When cubic perovskite PbTiO3 (at p = 16 GPa) is calculated with PBEsol, the computed bandgap is 1.4 eV.

When GeSi3 (P2/m) (+2.4% biaxial strain in the (001) plane) is calculated with GW (G0W0 from PBE) (remark: doubtful: the step to a band edge, which was taken from another method's bands, may not hold here), the computed bandgap is 0.4 eV.

When orthorhombic Ga2InP2As (Imm2) is calculated with PBEsol+D3(BJ), the computed bandgap is 0.7 eV.

We ran HSE06@PBE on orthorhombic MgNb2O6 (magnesium niobium oxide) (Cmmm) and found that its computed bandgap is 4.2 eV. When MgNb2O6 (Pbcn) is measured, the optical gap is 4.2 eV (single crystal, 15 K, optical absorption edge).

When rhombohedral MgCdGeSiO6 (R3) (under biaxial strain of +1.5% in the (0001) plane) is calculated with PBE0@PBE, the computed bandgap is 5.4 eV.

When tetragonal ordered Si2.5Ge0.5C2 (I-4) is calculated with HSE06@PBE, the computed bandgap is 1.6 eV.

We ran PBEsol on trigonal VNb2CN2 (P3m1) (in the TiNb2CN2 lattice) and found that its computed bandgap is 0.0 eV.

When 18R-ZnS is calculated with PBE, the computed bandgap is 2.0 eV. Experimentally, ZnS (phase not stated) has a band gap of 3.54 eV (298 K).

We ran HSE06 on h-BN (P6_3/mmc) and found that its computed bandgap is 4.8 eV. Experimentally, BN (P63/mmc) has a band gap of 5.9 eV (h-BN, approximate).

We ran HSE06@PBE on orthorhombic ordered Sn0.5Si0.5O2 (Pmmm) (at p = 20 GPa) and found that its computed bandgap is 4.3 eV.

When orthorhombic ordered Mo0.75W0.25S2 (Imm2) (under biaxial strain of +1% in the (010) plane) is calculated with r²SCAN, the computed bandgap is 0.9 eV.

When tetragonal Ba2MnCdO4 (barium manganese cadmium oxide) (P4/mmm) (under biaxial strain of +2.4% in the (001) plane) is calculated with PBEsol, the computed bandgap is 0.0 eV.

When InGaAl2P4 (Pm) (+0.75% uniaxial strain along [010]) is calculated with r²SCAN, the computed bandgap is 1.8 eV.

When LuGa2AlO6 (R3) (R3 order with 23% unlike pairs) is calculated with HSE06@PBE, the computed bandgap is 4.9 eV.

We ran r²SCAN on Sr2ZrO4 (I4/mmm) (on the lattice of Sr2VO4) and found that its computed bandgap is 4.2 eV.

When cubic TiRuTe (titanium ruthenium telluride) (F-43m) (+4.5% equibiaxial strain in (111), other strain components zero) is calculated with PBEsol, the computed bandgap is 0.6 eV.

When a sheet of ZrSn2Te6 is calculated with WC, the computed bandgap is 0.0 eV.

We ran HSE06@PBE on trigonal In2AlP2As (P3m1) and found that its computed bandgap is 1.5 eV.

We ran vdW-DF-C09 on K2SnBr6 (P21/c) (-1.5% biaxial strain in the (001) plane, other dimensions held) and found that its computed bandgap is 1.7 eV.

We ran PBE on SnGeSi6 (P-42m) (+2.25% uniaxial strain along [110], other dimensions held) (remark: doubtful: the gap is so narrow that the bands may be crossed or inverted) and found that its computed bandgap is 0.1 eV.

We ran PBE+D3(BJ) on orthorhombic NbW3Se8 (niobium tungsten selenide) (Pmm2) and found that its computed bandgap is 0.0 eV.

When trigonal SnZrS2Se2 (P3m1) is calculated with optB88-vdW, the computed bandgap is 0.6 eV.

When trigonal Ge2SbAlS5 (P3m1) is calculated with LDA, the computed bandgap is 0.3 eV.

We ran PW91 on orthorhombic Hf4CN2 (Cmme) (at p = 2.5 GPa) and found that its computed bandgap is 0.0 eV.

When tetragonal VNbO4 (vanadium niobium oxide) (P-42_1m) (moments aligned ferromagnetically) is calculated with PBEsol, the computed bandgap is 0.0 eV.

We ran GW (G0W0 from PBE) on tetragonal ZrO2 (at p = 6 GPa) and found that its computed bandgap is 5.5 eV. In the lab, ZrO2 (tetragonal, P42/nmc) at ambient pressure shows a band gap of 5.8 eV.

When TiO2(B) (under biaxial strain of -1% in the (001) plane) is calculated with GFN1-xTB (tight binding), the computed bandgap is 2.1 eV. When TiO2 (TiO2 (B), C2/m) is measured, the band gap is 3.0 eV (n-type).

When monoclinic ordered Al0.5Ga0.5As (Pm) is calculated with PBEsol, the computed bandgap is 0.9 eV.

When trigonal ordered WS0.5Se1.5 (P3m1) is calculated with PBE+D3(BJ), the computed bandgap is 0.8 eV.

We ran r²SCAN on tetragonal ordered Sn0.3Si0.7 (I-4m2) (under uniaxial strain of +1.5% in the [001] direction) and found that its computed bandgap is 0.0 eV.

When VAg3 (Pm-3m) (+0.5% uniaxial strain along [111]) is calculated with PBE, the computed bandgap is 0.0 eV.

When SiGe (I-4m2) (+3% uniaxial strain along [110]) is calculated with GW (G0W0 from PBE), the computed bandgap is 0.7 eV. Experiment gives Si0.5Ge0.5 (alloy, amorphous) an optical gap of 1.45 eV (film, hydrogenated a-Si,Ge:H, about 50 at.% Ge, glow discharge, Tauc plot).